Calculations on trigonal BaPbWO6 (space group #149) with MS1 (remark: doubtful) yield a reciprocal of the direction-averaged inverse hole effective mass of 5.195 m₀.
With MACE-MPA-0 (machine-learned potential), we obtain for WNi4 (space group I4/m) an average volume per atom of 11.8 Å³ per atom. Experiment gives WNi4 (I4/m) a volume of 11.67 Å³/atom (diffraction).
Calculations on monoclinic Ta10PdPt (space group #12) with EAM (force field) (remark: doubtful: the cell and its end members may not have kept one structure) yield an enthalpy of mixing ΔH_mix from the Cmmm end members Ta5Pd and Ta5Pt of 0.699 meV per atom.
With HSE06, we obtain for MoPt3Al2 (space group P4/mmm) a DOS near EF (about ±0.2 eV) of 0.365 states/eV per atom, a Voigt–Reuss–Hill shear modulus of 97.28 GPa, a Young's modulus (Voigt–Reuss–Hill average) of 256.9 GPa, an elastic modulus C11 of 440.4 GPa, an elastic modulus C12 of 82.31 GPa and an elastic modulus C13 of 193.7 GPa.
With PBEsol, we obtain for MnGa2Se4 (space group I-4) (remark: without LO-TO splitting) a highest-frequency Γ mode without LO–TO splitting of 245 cm^-1. In experiments on it, the highest zone-centre phonon is 255.3 cm⁻¹ (single crystal, 295 K, polarised Raman).
With PET-OMat-S (machine-learned potential), we obtain for NiCuAl2 (space group P4/mmm) (on the lattice of NiPtAl2) a lowest Γ-point phonon frequency excluding acoustic modes (imaginary reported as negative) of 116.7 cm^-1.
Calculations on tetragonal SrLa2S2F4 (space group #139) with r²SCAN+rVV10 yield a conduction-band effective mass of 0.56 m₀.
With r2SCAN, we obtain for monoclinic Ba2Ag5LaSe5S (space group #8) (+1% biaxial strain in (010), no Poisson relaxation) an average distance from each atom to its closest neighbor of 2.752 angstrom, a shortest Ba–X distance (X in the first shell) of 3.308 angstrom and a longest Ba bond length in the first coordination shell of 3.399 angstrom.
With BEEF-vdW, we obtain for Ir2Al2Ge (space group P-3m1) a calculated band gap of 0.00 eV.
Calculations on cubic TiFeNiAl (space group #216) (under biaxial strain of +1.5% in the (001) plane) with HSE06 (remark: doubtful) yield a magnetization M of 0.25 μB per atom.
Calculations on rhombohedral ordered AlTe0.5Se0.5 (space group #160) with r²SCAN+rVV10 yield a calculated smallest valence-to-conduction band gap at the same k-point of 1.766 eV.
With MN15-L, we obtain for tetragonal FeTaO4 (space group #119) a magnetization M of 0.00 μB per atom.
Calculations on trigonal ordered Hf0.5Ti0.5S2 (space group #164) (under biaxial strain of +3.6% in the (0001) plane) with SCAN+rVV10 yield an average volume per atom of 22.0 Å³ per atom.
With HSE12s, we obtain for trigonal VInSbF6 (space group #143) (under biaxial strain of +1% in the (0001) plane) a magnetization M of 0.33 μB per atom.
With r2SCAN, we obtain for rhombohedral NaBiTe2 (space group #166) a static k value of 45.6.
With PET-OMat-S (machine-learned potential), we obtain for triclinic BeCd2Hg2Te5 (space group #1) a polycrystalline transverse sound velocity of 1.611 km s⁻¹ and a Debye temperature (elastic) of 166.8 K.
With revTPSS, we obtain for tetragonal CaZnPN (space group #129) (keeping the CaNiPN lattice) a DOS near EF (about ±0.2 eV) of 0.188 states/eV per atom.
With BEEF-vdW, we obtain for trigonal ordered ZnS0.5Te0.5 (space group #156) a calculated band gap of 0.30 eV. Experiment gives ZnS0.5Te0.5 (alloy) a band gap of 2.36 eV.
Calculations on cubic Sr2LaFeO6 (space group #225) with MACE-MPA-0 (machine-learned potential) (remark: not the ground state) yield a Voigt–Reuss–Hill shear modulus of 38.63 GPa, a Young's modulus (Voigt–Reuss–Hill average) of 104.0 GPa, an elastic modulus C11 of 199.8 GPa, an elastic modulus C12 of 69.52 GPa, an elastic modulus C44 of 26.83 GPa and a VRH Poisson's ratio of 0.346.
Calculations on tetragonal Sr2OTe (space group #129) with r2SCAN yield an average volume per atom of 27.4 Å³ per atom.
With r2SCAN, we obtain for monoclinic ordered PbMgSe0.5S0.5Te (space group #6) an average volume per atom of 27.2 Å³ per atom.
Calculations on cubic NbPt3 (space group #221) with HSE06 yield a lowest Γ-point phonon frequency excluding acoustic modes (imaginary reported as negative) of 105.7 cm^-1.
Calculations on KZnAuSe2 (space group Cmme) with MS1 yield an average volume per atom of 27.4 Å³ per atom.
With LDA, we obtain for ScBi3Se4Cl4 (space group Cm) (remark: doubtful: it includes the strain energy of another functional's geometry) an E_form of -1.10 eV atom⁻¹.